Within MACE-MPA-0 (machine-learned potential), orthorhombic SnSrHf2O6 (space group Pmm2, no. 25) (remark: without LO-TO splitting) is found to have an ω_max(Γ) of 735 cm⁻¹.

GaS (space group R3m) was studied in PBEsol+D3(BJ), where its computed direct band gap equals 1.713 eV. As measured, GaS (hexagonal, P63/mmc) has a smallest direct gap of 3.05 eV.

Within PBE+U, monoclinic Gd2Ni5Si4 (space group C2/m, no. 12) is found to have a magnetic moment of 1.33 μ_B/atom.

Within HSE06@PBE, monoclinic Ge2OF2 (space group C2/m, no. 12) (under biaxial strain of -1% in the (001) plane) is found to have a computed direct band gap of 4.280 eV.

Within PBEsol, tetragonal CdSnSe2 (space group P-4m2, no. 115) is found to have a heat of formation of -0.30 eV per atom.

cubic Ca2HgSb (space group Fm-3m, no. 225) (under biaxial strain of +2% in the (111) plane) was studied in PBEsol, where its DOS near EF (about ±0.2 eV) equals 0.762 states/eV per atom, its ⟨vF⟩ equals 5.589 10⁵ m/s and its average in-plane stress (tensile positive) equals 1.383 GPa.

Within LDA, tetragonal NiSi2 (space group I4/mmm, no. 139) is found to have a volume per atom of 12.2 Å³ per atom. Experimentally, NiSi2 (Fm-3m) has a volume of 13.17 Å³/atom (diffraction).

Within PET-OMat-S (machine-learned potential), trigonal MgHgZn2S4 (space group P3m1, no. 156) is found to have a softest optical mode frequency at q = 0 (negative if unstable) of 35.25 cm⁻¹.

tetragonal ZrO2 (space group I4_1/amd, no. 141) (with the lattice vectors of TiO2) was studied in rev-vdW-DF2 (remark: doubtful), where its direction-averaged hole mass mh (harmonic mean) equals 0.900 m₀.

Within HSE06@PBE, trigonal MgCdZnS3 (space group P3m1, no. 156) (under biaxial strain of -1.2% in the (0001) plane) is found to have a computed direct band gap of 2.565 eV.

Within LDA, B2 AuZn (space group Pm-3m) (at 15 GPa) is found to have a volume per atom of 13.8 Å³ per atom. In the lab, AuZn (Pm-3m) at ambient pressure shows a volume of 15.48 Å³/atom (diffraction).

delafossite CuAlO2 (space group R-3m, no. 166) was studied in PBE, where its computed direct band gap equals 2.582 eV.

A free-standing 2D crystal of Bi2Te3 was studied in LDA+SOC, where its computed Eg equals 0.31 eV.

In2TeSe (space group P63mc) was studied in rev-vdW-DF2, where its bulk modulus B equals 23 GPa.

Within PBEsol, tetragonal BaTe3 (space group P-42_1m, no. 113) (remark: doubtful) is found to have an average nearest-neighbor distance ⟨dNN⟩ of 3.141 angstrom and a smallest first-neighbour distance of tellurium of 2.997 angstrom.

Within PBEsol+D3(BJ), K2Se5 (space group P212121) (remark: doubtful: the k-points may have missed a band edge, or a crossing of bands) is found to have a conduction-band effective mass of 0.89 m₀.